Simulation summary

ZrPdIn5 (P4/mmm, tetragonal) | r2SCAN | resistivity ρ at 300 K 39 μΩ cm
Ta2NbWC3 (R3m) | r2SCAN | resistivity ρ at 300 K 43 μΩ cm
TiHfMoSi6 (P2, monoclinic) | PBEsol | resistivity ρ at 300 K 18 μΩ cm
Ag5Se (P-62m) | PBEsol | resistivity ρ at 300 K 20 μΩ cm
rhodium (P63/mmc, hexagonal) | PBEsol | resistivity ρ at 300 K 7 μΩ cm [measured: Rh (Fm-3m): resistivity 4.33 μΩ cm (273 K)]
nickel disilicide (Fm-3m, cubic), +1.2% biaxial strain in the (111) plane | r2SCAN | resistivity ρ at 300 K 11 μΩ cm [measured: unstrained NiSi2 (Fm-3m): resistivity 50 μΩ cm (295 K)]
Ta3In (P4/mmm), +2.4% uniaxial strain along [001], other dimensions held | PBEsol | resistivity ρ at 300 K 28 μΩ cm
Ni2Cu3Al3 (P-62m, hexagonal) | r2SCAN | resistivity ρ at 300 K 8 μΩ cm
ZnAg (R-3m, rhombohedral), on the lattice of AuAg | PBEsol | resistivity ρ at 300 K 8 μΩ cm [measured: unstrained ZnAg (phase not stated): resistivity 6.2 μΩ cm (298 K)]
body-centered cubic vanadium | r2SCAN (remark: doubtful) | resistivity ρ at 300 K 31 μΩ cm [measured: resistivity 20 μΩ cm (bcc, 298 K)]
ThCr2Si2-type BaRu2As2 | PBEsol | resistivity ρ at 300 K 26 μΩ cm [measured: resistivity 170 μΩ cm (polycrystal, 310 K, DC four-probe)]
Rh2NiIn4 (I4/mmm) | r2SCAN | resistivity ρ at 300 K 18 μΩ cm
HfZr3C2As2 (P3m1, trigonal) | PBEsol | resistivity ρ at 300 K 56 μΩ cm
Hf3RuIn2 (P4/mmm) | PBEsol | resistivity ρ at 300 K 73 μΩ cm
ordered PdGe0.2Si0.8 (P4/mmm, tetragonal), on the lattice of Ru5GeSi4 | PBEsol | resistivity ρ at 300 K 12 μΩ cm
Hf3NbAl2C2 (P3m1, trigonal) | PBEsol | resistivity ρ at 300 K 24 μΩ cm